Computed values

Zr₃AlC₂ MAX phase in P6₃/mmc, no. 194 by DFT-r2SCAN (remark: without LO-TO splitting) → ω_max(Γ) 597 cm-1
Cu7 Mn1 in Fm3̄m, no. 225 by DFT-r2SCAN (remark: without LO-TO splitting) → ω_max(Γ) 275 cm-1
Cu2 O4 Zn1 in I4₁/amd, no. 141 by DFT-r2SCAN (remark: without LO-TO splitting) → ω_max(Γ) 696 cm-1
Hg1 Te4 Zn3 in Pmn2₁, no. 31 by r²SCAN+rVV10 (remark: without LO-TO splitting) → ω_max(Γ) 188 cm-1
Ag1 Nb1 Rb2 S4 in Fddd, no. 70 by r²SCAN+rVV10 (remark: without LO-TO splitting) → ω_max(Γ) 443 cm-1
Co2 Ge1 O4 in R3̄m, no. 166 by r²SCAN+U (remark: without LO-TO splitting) → ω_max(Γ) 744 cm-1 [experimental value: Co2 Ge1 O4 (cubic normal spinel, Fd-3m): highest zone-centre phonon 760 cm⁻¹ (ceramic, 300 K, micro-Raman)]
Rb3TiF7 in P4/mbm by DFT-r2SCAN (remark: without LO-TO splitting) → ω_max(Γ) 625 cm-1
CaAl2SiO4(OH)4 in I41/a by DFT-r2SCAN (remark: without LO-TO splitting) → ω_max(Γ) 3769 cm-1
Bi3 Cu1 S6 Sr1 in Pmc2₁, no. 26 by DFT-r2SCAN (remark: without LO-TO splitting) → ω_max(Γ) 299 cm-1
Cs2 F6 K1 Mn1 in I4/mmm, no. 139 by r²SCAN+U (remark: without LO-TO splitting) → ω_max(Γ) 544 cm-1
Sb1 Sr1 Zn1 in C2/m, no. 12 by r²SCAN+rVV10 (remark: without LO-TO splitting) → ω_max(Γ) 186 cm-1
Y2TeO6 in P21/c by DFT-r2SCAN (remark: without LO-TO splitting) → ω_max(Γ) 720 cm-1
aragonite-type PbCO₃ by DFT-r2SCAN (remark: without LO-TO splitting) → ω_max(Γ) 1493 cm-1 [experimental value: highest zone-centre phonon 1477 cm⁻¹ (298 K, Raman spectroscopy)]
F8 Sb2 Zn1 in C2/m, no. 12 by r²SCAN+rVV10 (remark: without LO-TO splitting) → ω_max(Γ) 548 cm-1
Rb3(B12H12)I in R-3m by DFT-r2SCAN (remark: without LO-TO splitting) → ω_max(Γ) 2595 cm-1
epidote (Ca₂FeAl₂Si₃O₁₂(OH)) by r²SCAN+U (remark: without LO-TO splitting) → ω_max(Γ) 3544 cm-1
Nd3 O12 Sb5 in I4̄3m, no. 217 by DFT-r2SCAN (remark: without LO-TO splitting) → ω_max(Γ) 684 cm-1
Cu1 S2 Se1 Sr1 Y1 in Cmcm, no. 63 by DFT-r2SCAN (remark: without LO-TO splitting) → ω_max(Γ) 285 cm-1
Cl1 Ga3 Na4 O12 Si3 in P4̄3n, no. 218 by DFT-r2SCAN (remark: without LO-TO splitting) → ω_max(Γ) 1050 cm-1
N8 Sc3 Ti5 in R3̄m, no. 166 by DFT-r2SCAN (remark: without LO-TO splitting) → ω_max(Γ) 647 cm-1
Hf2 Zn1 in I4/mmm, no. 139 by DFT-r2SCAN (remark: without LO-TO splitting) → ω_max(Γ) 164 cm-1
Bi1 Na1 O6 Sr3 in R3̄c, no. 167 by DFT-r2SCAN (remark: without LO-TO splitting) → ω_max(Γ) 597 cm-1
Ca1 F8 Mg2 Sr1 in I4̄, no. 82 by DFT-r2SCAN (remark: without LO-TO splitting) → ω_max(Γ) 521 cm-1
monoclinic Sm₂O₃ by DFT-r2SCAN (remark: without LO-TO splitting) → ω_max(Γ) 589 cm-1 [experimental value: Sm2O3 (Ia-3): highest zone-centre phonon 554 cm⁻¹ (powder, Raman)]
Na₂HPO₃·5H₂O in Pmn2₁, no. 31 by r²SCAN+rVV10 (remark: without LO-TO splitting) → ω_max(Γ) 3581 cm-1
K1 Na1 O5 Sm1 Ta1 in P4/nmm, no. 129 by DFT-r2SCAN (remark: without LO-TO splitting) → ω_max(Γ) 821 cm-1
Bi2 O7 Ru2 in Fd3̄m, no. 227 by DFT-r2SCAN (remark: has imaginary modes; without LO-TO splitting) → ω_max(Γ) 664 cm-1
La2 O7 Zr2 in Cmc2₁, no. 36 by DFT-r2SCAN (remark: without LO-TO splitting) → ω_max(Γ) 763 cm-1
NiIr7 in Fm-3m by DFT-r2SCAN (remark: without LO-TO splitting) → ω_max(Γ) 212 cm-1
Sb1 Se1 Te1 in C2/m, no. 12 by r²SCAN+rVV10 (remark: without LO-TO splitting) → ω_max(Γ) 228 cm-1
NiAs-type MnSb in P6₃/mmc, no. 194 by DFT-r2SCAN (remark: without LO-TO splitting) → ω_max(Γ) 236 cm-1
Ni1 O6 Sr2 Te1 in P2₁/c, no. 14 by r²SCAN+U (remark: without LO-TO splitting) → ω_max(Γ) 739 cm-1 [experimental value: Ni1 O6 Sr2 Te1 (C2/m): highest zone-centre phonon 762 cm⁻¹ (powder, Raman)]